DFT (r2SCAN) run on La3Pt2Sn3 in Cmcm finished: volume = 27.2 Å³/atom
hybrid DFT (HSE06) run on As2S2Sr3Zr in R-3m, No. 166 finished: volume = 26.1 Å³/atom
DFT (PBE) run on AgCl3 in P-6m2 finished: volume = 34.6 Å³/atom
DFT (r2SCAN) run on rubidium beryllium fluoride RbBe2F5 in C2, No. 5 finished: volume = 14.0 Å³/atom [lab value: RbBe2F5 (P1): volume 14.31 Å³/atom (diffraction)]
DFT (r2SCAN) run on Nb-Os compound NbOs2 in P63/mmc, No. 194 finished: volume = 15.2 Å³/atom
r²SCAN+rVV10 run on nickel tantalum sulfide Ni2Ta9S6 in P-62m, No. 189 finished: volume = 17.6 Å³/atom
DFT (r2SCAN) run on CsAlTi2O6 in R3m finished: volume = 14.0 Å³/atom
r²SCAN+rVV10 run on Tl4BaTe3 in I4/mcm finished: volume = 34.8 Å³/atom
DFT (r2SCAN) run on Na2PtH6 in Fm-3m finished: volume = 10.6 Å³/atom
r²SCAN+U run on V2OF2 in P-3m1 finished: volume = 11.5 Å³/atom
DFT (r2SCAN) run on Ir-Hg compound IrHg in P4/mmm, No. 123 finished: volume = 17.0 Å³/atom
r²SCAN+rVV10 run on hafnium nickel antimonide Hf3Ni3Sb4 in Amm2, No. 38 finished: volume = 21.1 Å³/atom
r²SCAN+rVV10 run on Eu(PF6)F in R3 finished: volume = 12.1 Å³/atom
r²SCAN+U+rVV10 run on BrFeHO in C2/m, No. 12 finished: volume = 14.7 Å³/atom
DFT (r2SCAN) run on Ca2ZnP2 in Cmc21 finished: volume = 21.9 Å³/atom
r²SCAN+rVV10 run on chromium thorium oxide Cr2ThO6 in Fddd, No. 70 finished: volume = 11.9 Å³/atom
DFT (r2SCAN) run on cesium gold fluoride Cs3AuF4 in Pm-3m, No. 221 finished: volume = 24.2 Å³/atom
DFT (r2SCAN) run on Gd-Pd-Ag-In compound GdPdAgIn in F-43m, No. 216 finished: volume = 20.5 Å³/atom
DFT (PBE) run on CsCr2OS2 in P4/mmm finished: volume = 19.8 Å³/atom
r²SCAN+D4 run on CuF in P3121 finished: volume = 11.8 Å³/atom
DFT (r2SCAN) run on CaThF6 in Cmme finished: volume = 15.2 Å³/atom
hybrid DFT (HSE06) run on VO2 (vanadium dioxide) in Pbca, No. 61 finished: volume = 10.1 Å³/atom [lab value: VO2 (P21/c): volume 9.84 Å³/atom (diffraction)]
r²SCAN+rVV10 run on calcium tin bromide CaSnBr4 in C2/m, No. 12 finished: volume = 33.0 Å³/atom
DFT (PBE) run on TaNbSi in Pnma finished: volume = 16.6 Å³/atom
DFT (r2SCAN) run on Au-In compound AuIn2 in P21/m, No. 11 finished: volume = 22.5 Å³/atom [lab value: AuIn2 (Fm-3m): volume 22.91 Å³/atom (diffraction)]
DFT (r2SCAN) run on barium niobium oxide Ba4Nb5O11 in P4/mmm, No. 123 finished: volume = 15.2 Å³/atom
DFT (r2SCAN) run on B27 titanium monosilicide finished: volume = 14.7 Å³/atom
DFT (r2SCAN) run on Co-Be compound Co2Be in Fd-3m, No. 227 finished: volume = 9.5 Å³/atom
DFT (r2SCAN) run on Zr-Cu-Be compound Zr2Cu6Be11 in R3m, No. 160 finished: volume = 10.7 Å³/atom
r²SCAN+U run on FeVO(AsO4) in C2/c finished: volume = 12.0 Å³/atom
DFT (PBE) run on chromium ruthenium phosphide CrRuP in P-62m, No. 189 finished: volume = 13.2 Å³/atom
DFT (r2SCAN) run on V2N (divanadium nitride) in Pnma, No. 62 finished: volume = 10.3 Å³/atom